{"formula": "K₂CsAt₃", "sg": "P3̄m1, no. 164", "xc": "PBE0", "calculated VBM–CBM gap [eV]": 4.5}
{"formula": "Al₂CuAgTe₄", "sg": "I4̄, no. 82", "case": "(100)-plane biaxial strain: +3%", "xc": "evGW0@r2SCAN", "calculated VBM–CBM gap [eV]": 1.9}
{"formula": "Nb4Se3S", "sg": "P-6m2", "case": "at 10 GPa", "xc": "revTPSS", "calculated VBM–CBM gap [eV]": 0.0}
{"formula": "NaLa2RbTe4", "sg": "P2/m", "xc": "r²SCAN", "calculated VBM–CBM gap [eV]": 2.0}
{"formula": "GaZrSc₂", "sg": "P4/mmm, no. 123", "xc": "r²SCAN", "calculated VBM–CBM gap [eV]": 0.0}
{"formula": "Ag3SiF7", "sg": "Cm", "case": "+1.5% biaxial strain in the (100) plane", "xc": "DD-r2SCANH+SOC", "calculated VBM–CBM gap [eV]": 5.0}
{"formula": "Sn₃Pb₃S₂Se₄", "sg": "P3̄m1, no. 164", "case": "[11̄00] axis strained uniaxially by +1.5%", "xc": "GGA-PBEsol", "calculated VBM–CBM gap [eV]": 0.0}
{"formula": "WMo2STe3Se2", "sg": "Cm", "case": "+3% biaxial strain in the (001) plane", "xc": "HSE", "calculated VBM–CBM gap [eV]": 0.9}
{"formula": "Mo₂YLaN₆", "sg": "Pm, no. 6", "case": "[001] axis strained uniaxially by +1.2%", "xc": "mTASK", "calculated VBM–CBM gap [eV]": 1.7}
{"formula": "InAlP2", "sg": "R3m", "xc": "AM05", "calculated VBM–CBM gap [eV]": 1.2, "expt.": "Al0.5In0.5P (alloy, F-43m): smallest direct gap = 2.61 eV (film, 6e+17 carriers per cm³, p-type cladding layer in laser structure, photoreflectance)"}
{"formula": "ZnCd₄SeTe₄", "sg": "I4̄m2, no. 119", "xc": "vdW-DF", "calculated VBM–CBM gap [eV]": 0.5}
{"formula": "LiGaS₂ (lithium thiogallate)", "sg": "I4̄2d, no. 122", "xc": "DFT-LDA", "calculated VBM–CBM gap [eV]": 3.0, "expt.": "LiGaS2 (orthorhombic Pna21): band gap = 4.15 eV (single crystal, optical absorption)"}
{"formula": "Sr2K2NiO2S2", "sg": "I4/mmm", "xc": "HSE", "remark": "doubtful", "calculated VBM–CBM gap [eV]": 1.2}
{"formula": "Ga₂IrRu", "sg": "P4/mmm, no. 123", "xc": "vdW-DF2", "calculated VBM–CBM gap [eV]": 0.0}
{"formula": "In₂Te", "sg": "P3̄m1, no. 164", "xc": "HSEsol+SOC", "calculated VBM–CBM gap [eV]": 0.0}
{"formula": "Zn₂HgCdSe₄", "sg": "P3m1, no. 156", "case": "under +6.75% shear between [112̄0] and [11̄00]", "xc": "HSE", "calculated VBM–CBM gap [eV]": 0.9}